PET-OMAD-S (machine-learned potential) run on Sb₃Al₂P₃As₂ (R3m, rhombohedral) finished: volume = 27.5 Å³/atom
HSE run on SnNb₂O₆ (C2/c, monoclinic), +1.5% biaxial strain in the (001) plane finished: calculated band gap = 2.56 eV [observed: unstrained SnNb2O6 (C2/c): optical gap 2.3 eV (powder, diffuse reflectance)]
GGA-PBEsol run on Ba₂GeSe₂S₂ (P2₁/m, monoclinic) finished: volume = 28.1 Å³/atom
HSE run on LaAlTiO₅ (C2/c, monoclinic), +3% biaxial strain in the (001) plane finished: longest distance from La to its first shell of neighbours = 2.642 Å, strain normal to the (001) plane = -1.772 %
GGA-PBEsol run on Li₂HgSiSe₃Te (P1, triclinic), P1 order with 67% unlike pairs finished: volume = 25.4 Å³/atom
r²SCAN run on W₂Pt₄Ni₃ (C2/m, monoclinic) finished: lattice constant a = 8.612 Å, lattice constant b = 3.785 Å, lattice constant c = 7.993 Å, density = 17.84 g/cm³, mean distance to the nearest neighbour = 2.597 Å, β of the conventional cell = 108.9 °
r²SCAN run on MgCd₅S₄Te₂ (P3m1, trigonal) finished: electron effective mass = 0.14 m_e
GGA-PBEsol run on BaSr₃O₃ (Imm2, orthorhombic) finished: volume = 27.0 Å³/atom
PBEsol+DMFT run on CaCdCu₄O₆ (Pmm2, orthorhombic), +1% biaxial strain in the (001) plane finished: calculated band gap = 1.77 eV
PBEsol+SOC run on UCo4Sn (F-43m), +0.5% uniaxial strain along [111] finished: volume = 13.5 Å³/atom
SCAN run on IrRh₃Al₁₂ (Imm2, orthorhombic) finished: calculated band gap = 0.00 eV
GGA-PBEsol run on Co₃P₂O₈ (P1̄, triclinic) (remark: doubtful: two programs disagree under PBEsol) finished: magnetic moment = 0.69 μB/atom
GGA-PBEsol run on TiV₄Cr (F4̄3m, cubic) finished: calculated band gap = 0.00 eV
GGA-PBEsol run on UNCl (P4/nmm, tetragonal) finished: lattice constant a = 3.815 Å, lattice constant c = 6.970 Å, density = 9.413 g/cm³, mean distance to the nearest neighbour = 2.505 Å, shortest distance from Cl to its first shell of neighbours = 3.060 Å, longest distance from Cl to its first shell of neighbours = 3.231 Å [observed: a = 3.979, c = 6.811 Å]
GGA-PBEsol run on Ti3Co5Al4 (Pmm2), +1.5% biaxial strain in the (010) plane finished: lattice constant a = 2.902 Å, lattice constant b = 4.025 Å, lattice constant c = 13.27 Å, density = 5.851 g/cm³, mean distance to the nearest neighbour = 2.494 Å, shortest distance from Al to its first shell of neighbours = 2.463 Å
GGA-PBEsol run on YTaN₂ (P6₃/mmc, hexagonal) finished: density of states within about 0.4 eV of the Fermi level = 0.053 states/eV per atom